{"formula": "BaTiSn2O6", "sg": "P4mm", "xc": "r2SCANh", "calculated energy gap [eV]": 2.33}
{"formula": "Ag1 Au2 Cu2 In1", "sg": "P6̄m2, hexagonal", "xc": "r²SCAN", "mean atomic volume [Å³ per atom]": 16.2}
{"formula": "CO₂ (carbon dioxide)", "sg": "P4₂/mnm, tetragonal", "case": "at 6 GPa", "experiment": "CO2 (cubic, Pa-3) at ambient pressure: density 1.56 g/cm³ (194 K)", "xc": "r2SCAN+rVV10", "density [g cm⁻³]": 2.301, "mean NN distance [Å]": 1.158, "shortest C–X distance (X any atom) [Å]": 1.158}
{"formula": "Fe1 Rh2 S4", "sg": "P1̄, triclinic", "xc": "r²SCAN", "mean density of states in a window of roughly ±0.4 eV centred on EF [states/eV per atom]": 0.260, "maximum local spin moment [Bohr magnetons]": 3.301}
{"formula": "In2 O4 Yb1", "sg": "C2/m, monoclinic", "case": "+1.5% shear strain between [0001] and [1-100]", "xc": "GGA-PBEsol", "remark": "doubtful: it relaxed to a cell whose proportions differ from the given one's by over 8%", "electron effective mass [mₑ]": 0.20}
{"formula": "Al1 Ba1 Br6", "sg": "Fm3̄m, cubic", "xc": "AM05", "mean atomic volume [Å³ per atom]": 44.1}
{"formula": "CS₂ (carbon bisulfide)", "sg": "Cmce, orthorhombic", "case": "at 1 GPa", "experiment": "CS2 (Cmce) at ambient pressure: highest zone-centre phonon 1530 cm⁻¹ (ATR infrared)", "xc": "r2SCAN+D3(BJ)", "remark": "without LO-TO splitting", "highest phonon wavenumber at q = 0 (without LO–TO splitting) [cm^-1]": 1576}
{"formula": "C₁₂H₁₂CrO₆", "sg": "R3, rhombohedral", "experiment": "volume 10.30 Å³/atom (293 K, diffraction)", "xc": "LDA", "mean atomic volume [Å³ per atom]": 9.0}